Calculated properties

Within r2SCAN, TaTi3Si4 (Pmmm) is found to have a volume of 15 Å³/atom.

Within PBEsol, HfTi3O8 (Cm) is found to have a hole mass (harmonic mean over directions) of 3.106 m_e.

Nb3Ru6Co2Ni (Pmm2) was studied in PET-OMat-S (machine-learned potential) (remark: without LO-TO splitting), where its top optical phonon equals 221 cm-1.

InBN2 (C2/m) was studied in vdW-DF-cx (remark: doubtful: the gap is so narrow that the bands may be crossed or inverted), where its theoretical band gap equals 0.1 eV.

Pb4Se3Te (C2/m) (-0.75% biaxial strain in the (100) plane) was studied in GFN1-xTB (tight binding), where its energy relative to the unstrained cell equals 0.793 meV/atom and its mean in-plane stress, positive in tension equals -0.629 GPa.

Within LDA, ScAgO3 (Pm-3m) (remark: doubtful: it includes the strain energy of another functional's geometry) is found to have an energy of formation of -1.1 eV/atom.

Pt3Se4Te2 (C2/m) was studied in PBE, where its density of states within about 0.2 eV of the Fermi level equals 0.287 states/eV per atom.

Within PBEsol+U, Sr2WMoO6 (Fm-3m) is found to have a net moment of 0.2 μB/atom.

Within PBEsol, alpha-WC is found to have a bulk modulus of 410 GPa. In experiments on it, the bulk modulus is 439 GPa (hexagonal).

Within PBEsol, TaSiC2 (P3m1) is found to have a lowest optical phonon at the zone centre (negative if imaginary) of 140.0 cm⁻¹.

MgZnO2 (P3m1) was studied in r2SCAN, where its mean electron mass equals 0.28 m_e.

Within WC, Sr2N (R-3m) (+2.4% uniaxial strain along [0001]) is found to have a volume of 28 Å³/atom.

Within PBE, Ba3Ti2SnO9 (Cmmm) (-3% biaxial strain in the (001) plane) is found to have a volume of 13 Å³/atom.

Within LAK, ScSi2NbO8 (I-4m2) (-3.6% biaxial strain in the (110) plane, other dimensions held) is found to have a mean electron mass of 1.89 m_e.

Within revPBE+D3, AlBN2 (P3m1) is found to have a theoretical band gap of 0.0 eV.

cubic perovskite PbSnO3 (on the lattice of CaSnO3) was studied in PBE, where its theoretical smallest direct gap equals 2.814 eV. When unstrained PbSnO3 (Fd-3m) is measured, the band gap is 2.8 eV (powder, UV-vis diffuse reflectance).

HfZrO4 (Pc) (+1.5% biaxial strain in the (100) plane) was studied in HSE06@PBE, where its theoretical band gap equals 6.0 eV.

Within HSE06@PBE, Ga5PSb4 (I-4) is found to have a theoretical smallest direct gap of 1.020 eV.

Cd4Zn2S3Se3 (P3m1) was studied in PBE, where its energy of formation equals -0.6 eV/atom.

An ultrathin sheet of B2PN (+1.5% biaxial strain in its plane) was studied in PBEsol, where its ionization energy equals 5.1 eV.

Within SevenNet-0 (machine-learned potential), InGa2AlO6 (R3) is found to have a volume of 10 Å³/atom.

Pb2Ti2P3F3 (Pmmm) (-3% biaxial strain in the (001) plane) was studied in SevenNet-0 (machine-learned potential), where its energy relative to the unstrained cell equals 16.72 meV/atom and its mean in-plane stress, positive in tension equals -5.316 GPa.

Within PBE, Nb2O5 (P2_1/m) (remark: doubtful: it includes the strain energy of another functional's geometry) is found to have an energy relative to the C2/c structure of 47.76 meV/atom.

RbCdF3 (Pm-3m) was studied in LDA, where its energy of formation equals -2.6 eV/atom.

Within PET-OMAD-S (machine-learned potential), an ultrathin sheet of YInTe2Cl2 (+2.4% biaxial strain in its plane) is found to have an energy relative to the unstrained cell of 5.666 meV/atom and a mean in-plane stress, positive in tension of 0.701 N/m.

Within mBJ, PbAl2ZrO6 (I-42m) is found to have a theoretical band gap of 2.6 eV.

Within EAM (force field), Al (at 8 GPa) is found to have a volume of 15 Å³/atom. In experiments on Al (Fm-3m) at ambient pressure, the volume is 16.41 Å³/atom (diffraction).

Zn2SeTe (P3m1) was studied in PBE, where its elastic constant C13 equals 26.34 GPa, its elastic constant C33 equals 95.90 GPa, its elastic constant C44 equals 19.77 GPa, its Poisson's ratio (Hill average) equals 0.291, its longitudinal speed of sound in a polycrystal equals 3.883 km/s and its transverse speed of sound in a polycrystal equals 2.109 km/s.

Within r2SCAN, Pb2SeTe (R-3m) is found to have a lowest optical phonon at the zone centre (negative if imaginary) of 23.50 cm⁻¹.

AlBNP (P-6m2) was studied in RPBE+D3, where its volume equals 15 Å³/atom.

Within SevenNet-0 (machine-learned potential), CdZn3Se4 (Pmm2) (+3.6% biaxial strain in the (100) plane) is found to have a volume of 26 Å³/atom.

Within MACE-MPA-0+D3(BJ) (machine-learned potential), a sheet of WSe2 (+2% biaxial strain in its plane) is found to have an energy relative to the unstrained cell of 10.43 meV/atom and a mean in-plane stress, positive in tension of 2.578 N/m.